- hexagonal perovskite Ba3LaRu2O9: DFT (PBEsol) electronic density of states near the Fermi level (within about 0.4 eV) 0.379 states/eV per atom, spin polarisation of the electronic states near the Fermi level -50.42 %, max. atomic spin moment ms 0.802 Bohr magnetons; vs lab value: ordered moment 1.4 μB (6-layer polytype, for Ru, 1.6 K, neutron powder diffraction)
- rhombohedral magnesium tin indium selenide MgSnIn4Se8 (space group R3m, no. 160), neutral Sn antisite on the Se site (next to 3 In and 1 Mg), 28-site supercell: HSE06 hybrid DFT electronic density of states near the Fermi level (within about 0.4 eV) 0.225 states/eV per atom
- CeIrAlH2 (space group P63/mmc), neutral H vacancy, 30-atom cell: HSE06 hybrid DFT (remark: doubtful) net spin magnetisation per cell 6.18 Bohr magnetons
- tetragonal CaRhSiN (space group P4/nmm, no. 129): MACE-MPA-0 (machine-learned potential) ΔHf -1.06 eV/atom
- ullmannite-type IrSbSe: DFT-LDA (remark: doubtful: it includes the strain energy of another functional's geometry) ΔHf -0.49 eV/atom
- rhombohedral yttrium hafnium phosphide YHfP2(11-20) surface (space group R-3m, no. 166), 3.8 Å thick layer: PET-MAD-S 1.6 (machine-learned potential) surface energy 1.40 J/m2
- trigonal SnB2O3F2 (space group P31m, no. 157), nanosheet, thickness of 2 layers: r2SCAN+rVV10 (remark: doubtful) valence band maximum below the vacuum level 10.53 eV
- SrCoSi (space group P4/nmm), (100) surface, 5.8 Å film: r2SCAN meta-GGA electronic density of states near the Fermi level (within about 0.2 eV) 0.734 states/eV per atom
- Ta5W (space group Cmmm): r2SCAN meta-GGA lattice constant a 4.635 Å, unit-cell parameter b 13.99 Å, c lattice constant 3.265 Å
- Ca2Pd3Sn2 (space group R3m): SevenNet-0 (machine-learned potential) incompressibility 64 GPa
- orthorhombic tantalum iridium silicide TaIrSi (space group Pnma, no. 62), neutral Ta-site vacancy, relative to the pure elements, supercell of 24 atoms: r2SCAN+D3(BJ)-ATM (remark: doubtful: it includes the strain energy of another functional's geometry) formation enthalpy 3.17 eV
- monoclinic La6Ga2BC (space group Cm, no. 8): SevenNet-0 (machine-learned potential) incompressibility 36 GPa
- Pb5SnS3Se3 (space group Pm), neutral Sn-on-Pb antisite (site 2 of 5), 24-atom cell, from the pure elements: vdW-DF3-opt2 (remark: doubtful: it includes the strain energy of another functional's geometry) formation enthalpy 0.28 eV
- orthorhombic iridium germanide IrGe (space group Pnma, no. 62): HSE06 hybrid DFT electronic density of states near the Fermi level (within about 0.2 eV) 0.413 states/eV per atom
- orthorhombic nickel carbodiimide (space group Cmcm, no. 63): HSE06 hybrid DFT max. atomic spin moment ms 1.612 Bohr magnetons
- monoclinic calcium lanthanum titanium oxide CaLa3Ti4O12 (space group Pm, no. 6), neutral O-site vacancy (site 1 of 8), 40-site supercell: r2SCAN meta-GGA mean outward relaxation of the nearest neighbours around the defect -0.002 Å, largest atomic shift in the host crystal 0.092 Å
- hexagonal Mg-Ru-Pd-Sn compound Mg3RuPd2Sn3 (space group P-62m, no. 189), Ge atom occupying a Sn lattice site, 1 out of 9: TM (remark: doubtful: it includes the strain energy of another functional's geometry) substitution energy E_sub 0.13 eV
- rhombohedral Ni-Ag-Cu-Al compound NiAgCu4Al2(11-20) surface (space group R3m, no. 160), 10.3 Å thick layer: HSE06 hybrid DFT calculated band gap 0.00 eV
- rhombohedral Ir-Co compound Ir3Co2(10-11) surface (space group R-3m, no. 166), 4.6 Å thick layer: DFT (PBEsol) magnetic moment per atom 0.77 μ_B/atom
- α-lithia, Bi atom occupying a Li lattice site, 1 out of 32: vdW-DF3-opt2 calculated gap between the highest occupied and lowest unoccupied levels 1.396 eV
- tetragonal Pt-Ni-Zn compound Pt2NiZn (space group I4/mmm, no. 139): WC electronic density of states near the Fermi level (within about 0.2 eV) 1.041 states/eV per atom, ⟨vF⟩ 2.611 10⁵ m/s, spin polarisation of the electronic states near the Fermi level -60.05 %, max. atomic spin moment ms 0.708 Bohr magnetons
- weissbergite (TlSbS2) (space group P-1), Te substituting for S (site 4 of 4), 1 in 16: r2SCAN meta-GGA calculated largest energy gap near the Fermi level 1.105 eV, calculated gap between the highest occupied and lowest unoccupied levels 1.105 eV; vs lab value: undoped TlSbS2 (P-1): band gap 1.56 eV (300 K, indirect, reflectivity)
- rhombohedral Co-Ni-Cu compound CoNi2Cu(11-20) surface (space group R-3m, no. 166), 7.4 Å thick layer: DFT (PBEsol) magnetic moment per atom 0.75 μ_B/atom
- Hf3Ni4Si4 (space group Immm), Y substituting for Hf (6-fold site), 1 in 9: r2SCAN+rVV10 substitution energy E_sub 0.02 eV
- LaNi2In (space group Pmma): DFT (PBEsol) lattice constant a 5.201 Å, unit-cell parameter b 4.059 Å, c lattice constant 7.087 Å, theoretical density 8.237 g/cc, average nearest-neighbor distance 2.589 Å, average distance from La to its 13 nearest neighbors 3.144 Å
- trigonal MgCd2STe2 (space group P3m1, no. 156): WC calculated band gap 0.40 eV
- Ba4GeTeI2 (space group P2/m): SCAN (remark: doubtful: it includes the strain energy of another functional's geometry) ΔHf -1.60 eV/atom
- orthorhombic Co2HfCSi (space group Cmcm, no. 63), neutral C-site vacancy, relative to the pure elements, supercell of 30 atoms: r2SCAN+rVV10 formation enthalpy 0.66 eV
- TiVMo2N4 (space group P-6m2): HSE06 hybrid DFT (remark: doubtful: it includes the strain energy of another functional's geometry) ΔHf -0.90 eV/atom
- MoRuIrO6 (space group P3m1), (11-20) surface, 6.9 Å film: HSE06 hybrid DFT (remark: doubtful) max. atomic spin moment ms 1.671 Bohr magnetons
- rhombohedral TaS2H (space group R3m, no. 160), nanosheet, thickness 1 layer: DFT-LDA electron affinity χ 4.28 eV
- tetragonal Zn-Al compound Zn7Al(100) surface (space group I4/mmm, no. 139), 3.9 Å thick layer: r2SCAN meta-GGA calculated band gap 0.00 eV